Computed values

With r2SCAN+D3, we obtain for KSb in P21/c an average volume per atom of 37.3 Å³ per atom. Experiment gives it a volume of 37.95 Å³/atom (diffraction).

Calculations on Na3As-type Na$_3$Sb with r2SCAN+D4 yield an average volume per atom of 28.9 Å³ per atom. In the lab, it shows a volume of 29.48 Å³/atom (diffraction).

Calculations on tetragonal LaOBr in P4/nmm, tetragonal with GGA-PBE (remark: it relaxed far from the starting structure) yield an average volume per atom of 24.6 Å³ per atom. In the lab, LaOBr (P4/nmm) shows a volume of 21.31 Å³/atom (diffraction).

Calculations on ErAu in Pm-3m with AM05 yield an average volume per atom of 21.6 Å³ per atom. As measured, ErAu (Pm-3m) has a volume of 21.94 Å³/atom (diffraction).

With AM05, we obtain for K2CuNbS4 in Fddd an average volume per atom of 26.8 Å³ per atom. Experimentally, it has a volume of 26.50 Å³/atom (diffraction).

With RPBE, we obtain for hexagonal EuIn$_2$As$_2$ in P6$_3$/mmc, hexagonal an average volume per atom of 29.7 Å³ per atom. In the lab, EuIn2As2 (P63/mmc) shows a volume of 27.42 Å³/atom (90 K, diffraction).

With HSE06+D3, we obtain for BaFeSi4O10 in P4/ncc (remark: D3 may have made this false) an average volume per atom of 14.1 Å³ per atom. As measured, it has a volume of 14.19 Å³/atom (diffraction).

With optB86b-vdW, we obtain for scheelite-type BaMoO4 in I41/a an average volume per atom of 16.6 Å³ per atom. As measured, it has a volume of 16.67 Å³/atom (298 K, diffraction).